Calculated properties

| compound | symmetry | system | functional | remark | result | experimental value |
|---|---|---|---|---|---|---|
| RbKPdBr4 | Pmmm | at 3 GPa | GGA-PBEsol | - | theoretical minimum vertical band gap 1.008 eV | - |
| ZnAu2LaSi | I-4m2 | - | GGA-PBEsol | - | near-Fermi-level density of states (DOS, window half-width ≈ 0.2 eV) 0.414 states/eV per atom; G_Hill 31.90 GPa; aggregate Young's modulus Y (VRH) 87.44 GPa; single-crystal elastic constant C11 178.1 GPa; single-crystal elastic constant C12 62.80 GPa; single-crystal elastic constant C13 99.15 GPa | - |
| Mg3ZnTe4 | P-43m | +1.5% biaxial strain in the (111) plane | WC | - | energy relative to the unstrained structure 3.044 meV/atom; average in-plane stress (σxx + σyy)/2 (tensile > 0) 1.005 GPa | - |
| zinc-blende ZnS | F-43m | -3% strain along the [001] axis, no transverse cell relaxation | GGA-PBEsol | - | energy relative to the unstrained structure 7.174 meV/atom; applied uniaxial stress (σ > 0 for tension) -3.351 GPa | - |
| MgSc2Al | Fm-3m | on the lattice of MgY2Al | GGA-PBEsol | - | near-Fermi-level density of states (DOS, window half-width ≈ 0.2 eV) 0.811 states/eV per atom; ⟨vF⟩ 2.966 10⁵ m/s; direction-averaged Drude plasma frequency 3.035 eV; orientation-averaged ρλ product 18.14 10⁻¹⁶ Ω m² | - |
| NbHf3C4 | Pmmm | - | r²SCAN | - | density ρ 11.61 g/cm^3; mean distance to the closest neighbouring atom 2.285 Å; lattice parameter along the a axis 3.246 Å; unit cell dimension b 4.588 Å; cell parameter along the c axis 6.498 Å; mean distance between the niobium site and the 6 closest atoms 2.279 Å | - |
| BiScKCsS4 | P2/m | - | r2SCAN+D3(BJ) | - | V/N 26 A^3/atom | - |
| Co2LuBGe | I4mm | cell parameters taken from LaCo2BGe | GGA-PBEsol | - | ρλ figure of merit for c-axis transport 8.608 10⁻¹⁶ Ω m² | - |
| CuRh2Ta | Fm-3m | - | r2SCAN+D3(BJ) | - | formation energy -0.5 eV per atom | - |
| CuRbSe | P-6m2 | - | r2SCANh | - | theoretical minimum vertical band gap 1.178 eV | - |
| BaPdPt2O6 | Cmmm | - | r²SCAN | - | formation energy -1.1 eV per atom | - |
| AsSeCl | P3m1 | - | DFT-LDA | - | electron effective mass m* 0.26 m₀ | - |
| vacancy-ordered double perovskite PtCs2Br6 | - | - | rSCAN | - | theoretical minimum vertical band gap 1.558 eV | optical gap = 1.88 eV (powder) |
| AgGeP | R3m | - | PET-OMAD-S (machine-learned potential) | - | formation energy 0.1 eV per atom | - |
| HfPtSSe3 | P3m1 | +4.5% biaxial strain in the (0001) plane, other dimensions held | r2SCAN+D3(BJ) | - | energy relative to the unstrained structure 48.87 meV/atom; average in-plane stress (σxx + σyy)/2 (tensile > 0) 6.973 GPa | - |
| AuYLaGe | Amm2 | - | optB88-vdW | - | near-Fermi-level density of states (DOS, window half-width ≈ 0.2 eV) 0.717 states/eV per atom; ⟨vF⟩ 2.742 10⁵ m/s | - |
| Zn5S2Se2Te | R3m | under biaxial strain of +3% in the (10-10) plane | DFT-LDA | - | V/N 22 A^3/atom | - |
| GdAsO4 | I41/amd | - | PET-OMat-S (machine-learned potential) | - | V/N 14 A^3/atom | - |
| Sr3Tl2As4 | C2/m | - | HSE | - | near-Fermi-level density of states (DOS, window half-width ≈ 0.2 eV) 0.067 states/eV per atom | - |
| monoclinic WNiO4 | - | under biaxial strain of +0.75% in the (010) plane | HSE | not the ground state | theoretical E_gap 3.6 eV | unstrained WNiO4 (wolframite, P2/c): band gap = 2.97 eV |
| β-Sn | I41/amd | - | HSE12s | - | near-Fermi-level density of states (DOS, window half-width ≈ 0.2 eV) 0.405 states/eV per atom; ⟨vF⟩ 14.66 10⁵ m/s | - |
| YRbSeTe | R3m | - | SevenNet-0 (machine-learned potential) | - | G_Hill 13.92 GPa; aggregate Young's modulus Y (VRH) 36.10 GPa; single-crystal elastic constant C11 50.47 GPa; single-crystal elastic constant C12 20.14 GPa; single-crystal elastic constant C13 20.26 GPa; single-crystal elastic constant C33 44.27 GPa | - |
| In2NP | P3m1 | - | vdW-DF3-opt2 | - | V/N 21 A^3/atom | - |
| Zn5CuPd2 | I4/mmm | - | GGA-PBEsol | - | near-Fermi-level density of states (DOS, window half-width ≈ 0.2 eV) 0.324 states/eV per atom | - |